In experiments on LiCrS2 (P-3m1) at ambient pressure, the volume is 15.57 Å³/atom (diffraction). DFT (PBEsol) predicts that LiCrS₂ (space group C2/m) (P = 6 GPa) has a volume of 14 Å³/atom.

SevenNet-l3i5 (machine-learned potential) predicts that CdMg₃O₄ (space group R3̄m) has a volume of 11 Å³/atom.

DFT (PBEsol) predicts that GeSe₂ (germanium diselenide) (space group Fdd2) (under biaxial strain of +2.4% in the (100) plane) has a volume of 30 Å³/atom.

DFT (PBEsol) predicts that ScFeC2 (space group Amm2) (+0.8% biaxial strain in the (001) plane) has a volume of 10 Å³/atom.

r2SCAN meta-GGA predicts that Ti₅Ir (space group C2/m) has a volume of 16 Å³/atom.

PET-OMAD-S (machine-learned potential) predicts that In₂Sc₃GaN₆ (space group Pm) has a volume of 11 Å³/atom.

DFT (PBEsol) predicts that TiBi (space group Pm3̄m) has a volume of 21 Å³/atom.

PET-OMat-S (machine-learned potential) gives MoWIr₄Cd₂ (space group P4/mmm) a volume of 16 Å³/atom.

Stillinger-Weber (force field) gives Cd₂ZnSSe₂ (space group Cmc2₁) (+2.4% uniaxial strain parallel to [100]) a volume of 25 Å³/atom.

SevenNet-0 (machine-learned potential) gives Pb₂CdS₃ (space group I4/mmm) (under biaxial strain of +1% in the (110) plane) a volume of 26 Å³/atom.

PET-OMat-S (machine-learned potential) gives PbB₂Te₄ (space group I422) a volume of 28 Å³/atom.

DFT (PBEsol) gives Pd₂Cu₂Sn (space group C2/m) (under biaxial strain of +3% in the (001) plane) a volume of 15 Å³/atom.

HSE06 hybrid DFT predicts that CdHgZn₂S₄ (space group I4̄2m) (-2% uniaxial strain parallel to [001]) has a volume of 23 Å³/atom.

r2SCAN meta-GGA predicts that In₆BAs₇ (space group R3m) has a volume of 27 Å³/atom.

r2SCAN meta-GGA predicts that CuIrAl₁₀ (space group Pmmm) has a volume of 15 Å³/atom.

r2SCAN meta-GGA gives Ba₂CuPd₃Zn₄ (space group C222) a volume of 21 Å³/atom.